Crystal	Space group	Case	Functional	Remark	Result	lab value
InAl$_{6}$P$_{4}$As$_{3}$	R3m, no. 160	germanium dopant on a phosphorus site (Ge$_{P}$) (site 3 of 4), 1 in 12	PBEsol+D3	doubtful: it includes the strain energy of another functional's geometry	ΔE$_{sub}$ 1.89 eV	-
VNiP	P$\bar{6}$2m, no. 189	neutral vanadium on the phosphorus site (9-fold site), 27-atom cell, from the pure elements	DFT (LDA)	doubtful: it includes the strain energy of another functional's geometry	ΔE$_{f}$ 3.37 eV	-
Ba3Sr3Sn2PbGe3	C2	-	r2SCAN+rVV10+SOC	-	electronic density of states near the Fermi level (within about 0.4 eV) 0.371 states/eV per atom	-
Sr$_{3}$MgP	Pm$\bar{3}$m, no. 221	-	hybrid DFT (HSE06)	-	electronic density of states near the Fermi level (within about 0.4 eV) 0.689 states/eV per atom	-
Y$_{2}$IrIn (110) surface	P4/mmm, no. 123	12.1 Å film	DFT (r2SCAN)	-	work function Φ 3.50 eV	-
Sn$_{6}$S$_{2}$SeTe$_{3}$ (010) surface	C2/m, no. 12	12.9 Å film	DFT (r2SCAN)	-	γ$_{surf}$ 0.14 J/m2	-
RuIr	P$\bar{6}$m2, no. 187	nickel dopant on an iridium site (Ni$_{Ir}$) (next to 12 Ir), 6.25% Ni	DFT (r2SCAN)	-	cell length a 2.716 Å; unit cell dimension c 17.24 Å; average nearest-neighbor distance at the 12-coordinate dopant site 2.709 Å; relative change in volume per atom -0.686 %	-
Hf$_{7}$Nb$_{12}$Mo$_{2}$W$_{7}$C$_{21}$	P1, no. 1	middle pair	rev-vdW-DF2	-	electronic density of states near the Fermi level (within about 0.4 eV) 0.329 states/eV per atom	-
CuInTe2	I-42d	Ag substituting for Cu, 1 in 8	optB88-vdW	doubtful: it includes the strain energy of another functional's geometry	ΔE$_{sub}$ -0.03 eV	-
SrO$_{2}$	Immm, no. 71	-	DFT (r2SCAN)	-	mean atomic volume 15.3 Å^3/atom	SrO2 (I4/mmm): volume = 13.76 Å³/atom (diffraction)
WMoS$_{3}$Se	-	2D sheet	DFT (LDA)	doubtful	IP 5.74 eV	-
La$_{2}$PdO$_{2}$ (100) surface	I4/mmm, no. 139	7.9 Å film	HISS	-	IP 2.80 eV	-